First-principles data

When Ge5Sn [P2/m, no. 10] is calculated with DFT (LDA), the DOS near EF (about ±0.4 eV) is 0.067 states/eV per atom. We ran DFT-PBE on HfNb3O8 [Immm, no. 71] (-0.8% biaxial strain in the (001) plane) and found that its DOS near EF (about ±0.4 eV) is 0.466 states/eV per atom. When TiMo2TaS8 [P3m1, no. 156] is calculated with PBE+D3(BJ), the DOS near EF (about ±0.4 eV) is 0.283 states/eV per atom. We ran WC on δ3-molybdenum mononitride and found that its DOS near EF (about ±0.4 eV) is 0.387 states/eV per atom. We ran PBE+D4 on MgAl [P4/mmm, no. 123] and found that its DOS near EF (about ±0.4 eV) is 0.391 states/eV per atom. When NiCr2O4 [Fd-3m] (+4.5% biaxial strain in the (001) plane) is calculated with DFT-r2SCAN, the DOS near EF (about ±0.4 eV) is 0.353 states/eV per atom, the spin polarization ratio near the Fermi energy is 100 %, the maximum spin magnetic moment on a single atom is 2.857 Bohr magnetons, the strain energy per atom is 9.843 meV/atom and the average of the two in-plane principal stresses (tension taken as positive) is 9.247 GPa. Experimentally, unstrained NiCr2O4 (Fddd) has an ordered moment of 1.83 μB (for Ni, 2 K, neutron powder diffraction). When PtCdPb [F-43m, no. 216] is calculated with PW91, the DOS near EF (about ±0.4 eV) is 0.412 states/eV per atom. When VNbO4 [Pmma, no. 51] (+3% uniaxial strain along [010]) is calculated with DFT-PBE, the DOS near EF (about ±0.4 eV) is 0.418 states/eV per atom, the spin polarization ratio near the Fermi energy is 51.28 %, the maximum spin magnetic moment on a single atom is 1.064 Bohr magnetons, the strain energy per atom is 8.357 meV/atom and the uniaxial normal stress (compression negative) is 4.798 GPa. When gallium antimonide [Pmmn, no. 59] (on the lattice of AlSb) is calculated with DFT (LDA), the DOS near EF (about ±0.4 eV) is 0.480 states/eV per atom. When Au2CuSn3 [C2/m, no. 12] is calculated with WC, the DOS near EF (about ±0.4 eV) is 0.373 states/eV per atom. We ran DFT-PBEsol on HfZr4V2N7 [Cm] (+2% biaxial strain in the (001) plane) and found that its DOS near EF (about ±0.4 eV) is 0.448 states/eV per atom, its strain energy per atom is 14.11 meV/atom and its average of the two in-plane principal stresses (tension taken as positive) is 10.08 GPa. When IrAgCuAl9 [P4mm, no. 99] is calculated with DFT (LDA), the DOS near EF (about ±0.4 eV) is 0.337 states/eV per atom. When TaTi2C2Si [P-6m2, no. 187] (+1.6% uniaxial strain along [11-20]) is calculated with AM05, the DOS near EF (about ±0.4 eV) is 0.355 states/eV per atom. When Si8C7Ge [Pm, no. 6] is calculated with DFT-PBE, the DOS near EF (about ±0.4 eV) is 0.073 states/eV per atom. When Pd3Ag2Cu7 [P-4m2, no. 115] is calculated with AM05 (remark: doubtful), the DOS near EF (about ±0.4 eV) is 0.341 states/eV per atom. We ran vdW-DF-cx on Sr5Zr3Si8 [C2, no. 5] and found that its DOS near EF (about ±0.4 eV) is 0.665 states/eV per atom. When Cu4Sn4AsP3 [P-43m, no. 215] is calculated with DFT-PBEsol, the DOS near EF (about ±0.4 eV) is 0.295 states/eV per atom. When Ti3C2Si [P6_3/mmc, no. 194] is calculated with AM05, the DOS near EF (about ±0.4 eV) is 0.311 states/eV per atom. When γ-vanadium dihydride [Fm-3m, no. 225] is calculated with DFT-PBE, the DOS near EF (about ±0.4 eV) is 0.514 states/eV per atom and the maximum zone-centre vibrational frequency of the computational cell is 1414 1/cm. When platinum manganese [P4/mmm, no. 123] (+2% biaxial strain in the (001) plane) is calculated with DFT-PBEsol (remark: doubtful: the run may have ended in a false, metastable or unconverged electronic or spin state), the DOS near EF (about ±0.4 eV) is 0.549 states/eV per atom, the maximum zone-centre vibrational frequency of the computational cell is 232.0 1/cm, the maximum spin magnetic moment on a single atom is 3.528 Bohr magnetons, the strain energy per atom is 7.046 meV/atom and the average of the two in-plane principal stresses (tension taken as positive) is 4.026 GPa. When unstrained MnPt (P4/mmm) is measured, the ordered moment is 4.3 μB (for Mn, atomically ordered). When WGeSi [Amm2, no. 38] (+2% uniaxial strain along [010]) is calculated with LAK (remark: doubtful), the DOS near EF (about ±0.4 eV) is 0.117 states/eV per atom. We ran DFT-PBEsol on Fe5ZnO8 [F-43m] (remark: not the ground state) and found that its DOS near EF (about ±0.4 eV) is 0.751 states/eV per atom, its spin polarization ratio near the Fermi energy is -94.46 % and its maximum spin magnetic moment on a single atom is 3.365 Bohr magnetons. We ran DFT-PBE on ordered Ge0.75Si1.25C [Pm, no. 6] and found that its DOS near EF (about ±0.4 eV) is 0.180 states/eV per atom. When Ge2SbInTe5 [P3m1] (+2.4% biaxial strain in the (0001) plane) is calculated with DFT-r2SCAN, the DOS near EF (about ±0.4 eV) is 0.222 states/eV per atom. When CoWP [Pnma, no. 62] (+1.5% shear strain between [100] and [010]) is calculated with revPBE (remark: doubtful: the average over energy may be far from the value at the Fermi level itself, and can even change the other way), the DOS near EF (about ±0.4 eV) is 0.637 states/eV per atom. We ran WC on SbB7N8 [Pmm2, no. 25] and found that its DOS near EF (about ±0.4 eV) is 0.155 states/eV per atom. When HfTiTaN3 [P3m1] is calculated with DFT-r2SCAN, the DOS near EF (about ±0.4 eV) is 0.383 states/eV per atom. When WMoN2 [P3m1] (+0.75% biaxial strain in the (0001) plane) is calculated with DFT-PBEsol, the DOS near EF (about ±0.4 eV) is 0.395 states/eV per atom. We ran DFT-PBEsol on TaVO5 [Cmmm] and found that its DOS near EF (about ±0.4 eV) is 0.149 states/eV per atom. We ran DFT-PBE on Mn3PtZn4 [Cmmm, no. 65] (no spin) and found that its DOS near EF (about ±0.4 eV) is 1.126 states/eV per atom. We ran DFT-r2SCAN on TiWNbCo9 [P4mm, no. 99] and found that its DOS near EF (about ±0.4 eV) is 0.972 states/eV per atom. When In3B2AlSb6 [C222, no. 21] is calculated with DFT-PBEsol, the DOS near EF (about ±0.4 eV) is 0.097 states/eV per atom.